Compound	Space group	Case	Theory	Remark	Result	lab value
trigonal VHfN2	P3m1	-	vdW-DF-cx	doubtful: it includes the strain energy of another functional's geometry	formation enthalpy -1.74 eV per atom	-
tetragonal MoBaS4	I41/a	-1% uniaxial strain along [001]	DFT (PBEsol)	-	volume per atom 27.2 Å^3/atom	-
ReTe2	P63/mmc	-	DFT-LDA	-	N(E) within ~0.2 eV of EF 0.922 states/eV per atom	-
cubic BTO	Pm-3m	at 6 GPa	DFT-LDA	doubtful	harmonic mean of the directional hole effective masses 1.064 m₀	-
monoclinic Sn2GeSiN4	Cm	-	DFT (PBEsol)	-	conduction-band effective mass 0.29 m₀	-
monoclinic Re2W2S4TeSe3	Pm	at 1 GPa	PBE+D3(BJ)	-	theoretical Eg 0.00 eV	-
Ni3Fe	R-3m	+2% uniaxial strain along [11-20]	DFT-LDA	-	N(E) within ~0.2 eV of EF 1.371 states/eV per atom; mean carrier speed at the Fermi energy 2.494 10⁵ m/s; spin polarization ratio near the Fermi energy -50.05 %; largest atomic spin magnetic moment 2.208 μ_B	unstrained Ni3Fe (Pm-3m): ordered moment = 2.97 μB (for Fe, neutron diffraction)
trigonal Al5InP6	P3m1	-	MACE-MPA-0+D3(BJ) (machine-learned potential)	-	lowest ω_opt(Γ) (< 0 if imaginary) 46.54 cm⁻¹	-
W2MoO9	Cmmm	+0.8% biaxial strain in the (100) plane	DFT (PBE)	doubtful: the gap is so narrow that the bands may be inverted	harmonic mean of the directional hole effective masses 1.933 m₀	-
WRuC	R3m	-	DFT (PBEsol)	-	N(E) within ~0.2 eV of EF 0.612 states/eV per atom; mean carrier speed at the Fermi energy 3.395 10⁵ m/s; free-carrier plasma energy averaged over all directions 4.234 eV; ωp (basal plane) 4.865 eV; bare c-axis plasma frequency ωp,c 2.539 eV; directionally averaged resistivity–mean free path product 10.54 10⁻¹⁶ Ω m²	-
rhombohedral AlBiLuScO6	R3	-	r2SCAN meta-GGA	-	lowest ω_opt(Γ) (< 0 if imaginary) 110.3 cm⁻¹	-
trigonal GaInCu2O4	P-3m1	+1.5% uniaxial strain along [0001]	MACE-MPA-0+D3(BJ) (machine-learned potential)	-	volume per atom 12.7 Å^3/atom	-
rhombohedral Sn3ZrS8	R-3m	+0.8% uniaxial strain along [0001]	r²SCAN+D3(BJ)-ATM	doubtful	harmonic mean of the directional hole effective masses 0.862 m₀	-
Ca2PCl	P3m1	-	WC	-	conduction-band effective mass 0.76 m₀	-
orthorhombic NbTa2AsO10	Amm2	-1.5% biaxial strain in the (001) plane	PET-OMat-S+D3(BJ) (machine-learned potential)	-	volume per atom 15.9 Å^3/atom	-
FePtNi6	Pmm2	-	r2SCAN meta-GGA	-	magnetization M 0.97 Bohr magnetons per atom	-
cubic Ni2ZnO4	Fd-3m	+3.6% biaxial strain in the (111) plane	DFT (PBE)	-	volume per atom 10.6 Å^3/atom	-
monoclinic Ge2Bi2SeTe4	Cm	+2% biaxial strain in the (001) plane	DFT (PBEsol)	-	unit cell dimension a 13.71 Å; unit cell dimension b 6.162 Å; unit-cell edge length c 9.425 Å; ρ_calc 6.783 g cm⁻³; average nearest-neighbor distance ⟨dNN⟩ 2.826 Å; minimum first-shell coordination distance d_min of Se 2.819 Å	-
V2SiN2S2	P-6m2	-	MACE-MPA-0 (machine-learned potential)	-	formation enthalpy -0.77 eV per atom	-
HfV2H4	I41/a	-1% biaxial strain in the (100) plane	DFT (PBE)	-	N(E) within ~0.4 eV of EF 0.481 states/eV per atom; E_strain 1.370 meV atom⁻¹; average in-plane stress (tensile positive) -2.497 GPa	-
matlockite-type SrFCl	P4/nmm	-	DFT (PBE)	-	ρ_calc 3.852 g cm⁻³; average nearest-neighbor distance ⟨dNN⟩ 2.721 Å; unit cell dimension a 4.166 Å; unit-cell edge length c 7.056 Å; ⟨d⟩ from the Sr site to its 4 NNs 2.517 Å	a = 4.126, c = 6.958 Å
rhombohedral Mg2AsCl	R3m	+0.75% uniaxial strain along [0001]	DFT (PBE)	-	unit cell dimension a 4.380 Å; unit-cell edge length c 19.88 Å; ρ_calc 2.399 g cm⁻³; average nearest-neighbor distance ⟨dNN⟩ 2.550 Å; minimum first-shell coordination distance d_min of As 2.477 Å; distance from arsenic to the furthest atom in its first coordination sphere 2.544 Å	-
rhombohedral YKS2	R-3m	-	DFT (PBE)	-	theoretical Eg 2.36 eV	YKS2 (R-3m): band gap = 4.01 eV (doped, band edge in photoluminescence excitation)
monoclinic Mo4ZrHfN6	C2/m	-	PET-OMat-S (machine-learned potential)	-	lowest ω_opt(Γ) (< 0 if imaginary) -189.7 cm⁻¹	-
cubic ZrSiO4 (zirconium orthosilicate)	F-43m	-	DFT (PBE)	-	theoretical Eg 4.89 eV	ZrSiO4 (phase not stated): band gap = 6.5 eV
monoclinic Al3CuNiCo	Pm	-1.5% biaxial strain in the (010) plane	DFT (PBE)	-	N(E) within ~0.4 eV of EF 0.376 states/eV per atom; spin polarization ratio near the Fermi energy -7.73 %; largest atomic spin magnetic moment 0.625 μ_B	-
Cu4SiCS6	C2	-	DFT (PBEsol)	-	theoretical Eg^dir 0.795 eV	-
AgBiTa4O12	P-1	-	WC	-	theoretical Eg 2.52 eV	-
FeSi	Pm-3m	-	DFT (PBEsol)	doubtful	N(E) within ~0.2 eV of EF 0.250 states/eV per atom; mean carrier speed at the Fermi energy 2.065 10⁵ m/s	-
trigonal TaSi2C3	P3m1	-	DFT (PBE)	-	ρλ figure of merit for c-axis transport 14.78 10⁻¹⁶ Ω m²	-
Ag5CuSn2	Pmm2	-	r2SCAN meta-GGA	-	unit cell dimension a 4.719 Å; unit cell dimension b 5.897 Å; unit-cell edge length c 5.198 Å; ρ_calc 9.647 g cm⁻³; average nearest-neighbor distance ⟨dNN⟩ 2.887 Å; minimum first-shell coordination distance d_min of Cu 2.872 Å	-
trigonal AlGaIn2N4	P3m1	-	DFT (PBE)	-	GH 70.02 GPa; E_Hill 181.0 GPa; elastic stiffness constant C11 241.0 GPa; elastic stiffness constant C12 96.38 GPa; elastic stiffness constant C13 87.01 GPa	-